Computed values

Formula; Space group; System; Theory; Remark; Result; measured
Pb4OF6; P42/nmc; -; DFT-r2SCAN; -; "D_calc 7.62 g/cm3; decomposition energy ΔE_d (compound minus competing phases) 71 meV/atom; atomization energy per atom 4.02 eV per atom"; -
rutile TiO2; P42/mnm; -; r²SCAN+rVV10; -; formation energy from the elements -3.37 eV per atom; formation enthalpy = -218 kcal/mol, or -3.151 eV/atom (rutile, 298 K)
Ag11As; C2/m; -; DFT-PBEsol; -; "shear modulus 28 GPa; Young's modulus of elasticity 77 GPa"; -
InTiAsO6; P-31c; -; DFT-r2SCAN; -; magnetic moment per atom 0.00 μ_B/atom; -
LaSBr; P21/c; -; DFT-r2SCAN; -; magnetic moment per atom 0.00 μ_B/atom; -
Si grown at 650 °C and doped with B to 10^18 cm⁻³; -; -; HSE (25% exact exchange in Si, 33% in Ge) defect energies with mass action; an upper limit; log₁₀ of the charge carried by compensating defects in e per cm³ 12; -
Mo2Zr3Si3; P63/mcm; -; DFT-r2SCAN; -; "D_calc 6.72 g/cm3; decomposition energy ΔE_d (compound minus competing phases) 73 meV/atom; atomization energy per atom 6.04 eV per atom; DOS(E_F) 0.38 per eV per atom"; -
inverse spinel Mg2TiO4; Imma; -; DFT-r2SCAN; -; "D_calc 3.56 g/cm3; decomposition energy ΔE_d (compound minus competing phases) 26 meV/atom; atomization energy per atom 5.92 eV per atom"; Mg2TiO4 (Fd-3m): density = 3.53 g/cm³ (298 K)
60 nm of Ge with 4×10²⁰ cm⁻³ Ga on 1×10¹⁸ cm⁻³ P, after 0.9 s at 700 °C; -; -; r²SCAN solubilities by mass action, with pair-diffusion equations; -; active dopant concentration at the surface 39.6 10¹⁹ cm⁻³; -
Sn4Sc4Ba3; I4/mmm; -; DFT-r2SCAN; -; formation energy from the elements -0.71 eV per atom; -
Eu2BrClF2; P4mm; -; DFT-r2SCAN; -; {001} Wulff area fraction 55 %; -
PdCd; P4/mmm; -; DFT-PBEsol; -; volume 16.5 Å³/atom; volume = 16.64 Å³/atom (diffraction)
LaCoSi2; Cmcm; (110) surface; RPBE; -; RPBE-calculated hydrogen adsorption energy ΔE_H* -0.30 eV; -
KNaMg2Cl6; R3; -; DFT-HSE06; -; calculated E_g (direct) 6.32 eV; -
rock-salt PbTe; -; -; DFT-HSE06; -; calculated E_g (direct) 1.15 eV; smallest direct gap = 0.32 eV (rocksalt, 300 K)
PdSeO4; C2/c; -; DFT-r2SCAN; -; volume 15.4 Å³/atom; -
ZnCdSrF6; Aea2; -; DFT-r2SCAN; -; formation energy from the elements -3.08 eV per atom; -
CdBiO2Br; P21/m; -; r²SCAN+rVV10; -; "largest principal effective mass of holes 4.18 m_e; vertical energy spacing from the valence band edge to the next band below 0.71 eV; minimum interband spacing to the next-higher band over near-edge electron states 0.98 eV; smallest energy separation to the next band among states near the valence band maximum 0.44 eV"; -
Hf2LiNaGe2(0 0 1) surface; P-4m2; alternative termination; DFT-PBE; -; specific surface energy 0.56 J m-2; -
Ga2NiBa(0 0 1) surface; Cmcm; nonmagnetic calculation; DFT-r2SCAN; -; workfunction 3.15 eV; -
SiMe2(NMe2)2, 280 °C; -; -; B3LYP-D3(BJ) energies with OrbMol vibrations in transition-state theory and a hole-coating simulation; -; log₁₀ θ (slower surface) -8.30; -
Bi2Pd; I4/mmm; compare: structure; DFT (LDA); -; "V_LDA 23.50 Å³/atom; energy of formation ΔE_f (DFT-LDA) -0.222 eV per atom"; volume = 24.46 Å³/atom (diffraction)
Pd on Pd(100) at +2% strain, at 390 K and 0.3 ML/s; -; -; PBE barriers and bonds in kinetic Monte Carlo; -; "common logarithm of the number of islands per square centimeter 13.04; uncovered seed fraction at 1 ML 12.4 %"; -
Hf4CS; Pnma; -; DFT-r2SCAN; -; "D_calc 11.77 g/cm3; decomposition energy ΔE_d (compound minus competing phases) 104 meV/atom; atomization energy per atom 6.89 eV per atom; DOS(E_F) 0.59 per eV per atom"; -
URh2Si2; I4/mmm; -; DFT-r2SCAN; -; magnetic moment per atom 0.00 μ_B/atom; -
SnMgCl6; P312; -; r²SCAN+rVV10; -; "D_calc 2.91 g/cm3; decomposition energy ΔE_d (compound minus competing phases) -31 meV/atom; atomization energy per atom 3.25 eV per atom"; -
4H-SiC, doped with 10^20.3 cm⁻³ Al, grown at 2200 °C with anion share 0.9; -; -; r²SCAN; -; "log10 of the hole concentration in cm⁻³ 20.11; log₁₀ of the charge carried by compensating defects in e per cm³ 16.19; supersaturation of the dopant -0.344 eV"; -
Pa2N2Te; P-3m1; -; DFT-HSE06; -; calculated band gap 0.00 eV; -
Ni2CeB2C; I4/mmm; -; DFT-r2SCAN; -; magnetic moment per atom 0.09 μ_B/atom; -
Rh2Cu; P-3m1; -; DFT-PBEsol; -; magnetic moment per atom 0.00 μ_B/atom; -
Ga2ZnRuNi2; Amm2; -; DFT-r2SCAN; -; "D_calc 9.44 g/cm3; atomization energy per atom 4.14 eV per atom; DOS(E_F) 0.275 per eV per atom"; -
YRbO2; P63/mmc; -; DFT-HSE06; -; calculated E_g (direct) 5.43 eV; -